First-principles data

PbZnSSe [Pmm2] | MACE-MPA-0 (machine-learned potential) | lowest optical phonon at the zone centre (negative if imaginary) 44.64 cm⁻¹
PtSSe [C2/m], -0.5% uniaxial strain along [001] | PBE+D3(BJ) | energy relative to the unstrained cell 0.196 meV/atom | uniaxial stress, positive in tension -0.714 GPa
CdPtSe<sub>2</sub> [P-3m1], cell parameters taken from MnPtSe<sub>2</sub> | GGA-PBE | computed band gap 0.00 eV
GeSe, free-standing 2D crystal | optB88-vdW (remark: doubtful: it relaxed to a cell whose proportions differ from the given one's by over 8%) | electron affinity 3.68 eV
ZrTi<sub>3</sub>N<sub>4</sub> [C2/m], under biaxial strain of +3% in the (010) plane | GGA-PBE | lattice constant a 10.48 Å | lattice constant b 3.017 Å | lattice constant c 5.503 Å | density 5.636 g/cm³ | mean distance to the nearest neighbour 2.139 Å | shortest distance from Ti to its first shell of neighbours 2.112 Å
ScB2N3 [P63/mcm] | rev-vdW-DF2 | volume 13.2 Å³/atom
NaNbO<sub>3</sub> [Amm2] | GW (G0W0 from PBE) | computed smallest direct gap 4.418 eV; vs experiment: NaNbO3 (Pbcm): smallest direct gap = 4.45 eV (295 K, spectroscopic ellipsometry)
ZrMoN2 [Pmma] | GGA-PBEsol | volume 10.9 Å³/atom